How well do first-principles methods describe CsNa3PbO4 (P-1)?

Volume. Calculations give 18.04 Å³/atom with r²SCAN. In the lab it is 18.12 Å³/atom (293 K, diffraction).